Computed values

Crystal, Space group, Case, Functional, Remark, Result, experiment
hexagonal Se2 Ta1 Te2 V1, "P-6m2, no. 187", at the lattice parameters of TaNbSe2Te2, PBE+D3(BJ), -, DOS within ~0.2 eV of EF 0.960 states/eV per atom; spin polarization near the Fermi level -18.31 %; largest on-site spin moment 0.855 μ_B, -
zinc-blende AlN, -, -, PW91, -, calculated smallest valence-to-conduction band gap at the same k-point 4.041 eV, "AlN (F-43m): smallest direct gap = 5.93 eV (film, spectroscopic ellipsometry)"
Zr2WMo3N6, P3m1, +2% biaxial strain in the (11-20) plane, PET-OMat-S (machine-learned potential), -, cell volume per atom 11.1 Å3/atom, -
monoclinic Nb2 S8 Ti1 W1, "Cm, no. 8", -, AM05, -, DOS within ~0.4 eV of EF 0.374 states/eV per atom, -
tetragonal Co6 Mn1 Pt1, "P4/mmm, no. 123", -, DFT (PBEsol), doubtful, enthalpy of formation 0.01 eV per atom, -
trigonal Al1 N3 Sc1 Y1, "P3m1, no. 156", -, RPBE, -, calculated smallest valence-to-conduction band gap at the same k-point 1.574 eV, -
trigonal Ag1 Cl2 Cu1, "P3m1, no. 156", at 2 gigapascals, GFN1-xTB (tight binding), -, cell volume per atom 22.8 Å3/atom, -
tetragonal Ba2 O6 Sn1 Zr1, "P4/mmm, no. 123", -, rigid-ion Morse (force field), without LO-TO splitting, maximum zone-center phonon frequency (no LO-TO splitting) 846 cm⁻¹, -
monoclinic Hf1 O8 Ta2 Ti1, "Pm, no. 6", at 8 gigapascals, DFT (PBEsol), -, DOS within ~0.4 eV of EF 0.431 states/eV per atom; spin polarization near the Fermi level 15.70 %; largest on-site spin moment 0.299 μ_B, -
tetragonal Ba1 Cu2 Se2, "I4/mmm, no. 139", -, DFT (PBE), -, cell volume per atom 22.1 Å3/atom, volume = 21.52 Å³/atom (diffraction)
Cs2Au2I3Cl3, Fmm2, -, DFT (PBE), -, lattice constant a 11.47 Å; b 12.30 Å; lattice parameter c 11.33 Å; ρ_calc 4.763 g cm⁻³; mean NN distance 2.797 Å; shortest Au nearest-neighbour distance 2.334 Å, -
trigonal Ga3 In1 S2 Se2, "P3m1, no. 156", ε_biax = +1% in the (0001) plane, PBE+D3(BJ), -, me* 0.12 m0, -
tetragonal La1 Nb1 O4, "I41/a, no. 88", applied [110]–[001] shear of +4.5%, DFT (PBE), -, calculated band gap 4.11 eV, "unstrained La1 Nb1 O4 (monoclinic fergusonite, C2/c): band gap = 4.35 eV (powder, UV-vis diffuse reflectance)"
cubic Ag1 Al1 Co1 Ru1, "F-43m, no. 216", -, DFT (PBEsol), -, cell volume per atom 13.6 Å3/atom, -
HfSnO4, Cmmm, +2% biaxial strain in the (001) plane, PET-OMAD-S (machine-learned potential), -, strain energy 9.665 meV per atom; mean biaxial stress (tension positive) 6.098 GPa, -
monoclinic As2 Ga3 P1, "Cc, no. 9", ε_biax = +1.5% in the (010) plane, DFT-LDA, -, cell volume per atom 22.0 Å3/atom, -